compound	space group	theory	volume [Å³ per atom]	expt.
SrCuSi2	Pnma	r²SCAN	20	-
Y2HgS4 (yttrium mercury sulfide)	Fd-3m, #227	r2SCAN+rVV10	25	-
ZrCuGa	Imm2	r²SCAN	16	-
Fe-Co compound FeCo7	P4/mmm, #123	r²SCAN	11	-
V-Ru-Pd compound V4Ru5Pd	P4/mmm, #123	r²SCAN	14	-
ScMoN2 (scandium molybdenum nitride)	R-3m, #166	r²SCAN	11	-
K2InPuBr6 (potassium indium plutonium bromide)	P21/c, #14	r2SCAN+rVV10	35	-
Cu-Zn-Al compound Cu8ZnAl2	P-1, #2	r²SCAN	12	-
SrPdZrS3 (strontium palladium zirconium sulfide)	P21/m, #11	r²SCAN	21	-
Ba2Zn2Ga2Cr7Sn2O22	P-3m1	r2SCAN+U	12	-
Eu2CuS2O12H4	P21/c, #14	r²SCAN	11	volume 10.97 Å³/atom (293 K, diffraction)
Rb2Ac2HfSe6 (rubidium actinium hafnium selenide)	C2/m, #12	r2SCAN+rVV10	35	-
Y-Au-Ga compound YAu2Ga2	I4/mmm, #139	r²SCAN	20	-
Ca2BiTaO6	R-3	r²SCAN	14	-
Be2CsSbCl8	R-3, #148	r2SCAN+rVV10	25	-
Ti-Ir-Al compound TiIr4Al3	I4/mmm, #139	r²SCAN	14	-
NaTl2NpBr8 (sodium thallium neptunium bromide)	P2/m, #10	r2SCAN+rVV10	35	-
PdZn2Al	P63/mmc	r²SCAN	15	-
Tl2U2O7	C2/m	r²SCAN	18	-
Rb5Np2F12 (rubidium neptunium fluoride)	P-1, #2	r2SCAN+U	20	-
Ti-Ni-Zn compound Ti3Ni2Zn3	P-62m, #189	r²SCAN	14	-
La-Zn-Al compound La2Zn7Al	P-4m2, #115	r²SCAN	19	-
Ni2Lu Laves phase	Fd-3m, #227	r²SCAN	14	volume 14.69 Å³/atom (diffraction)
Rb2PbCoO4 (rubidium lead cobalt oxide)	I-4, #82	r2SCAN+U	18	-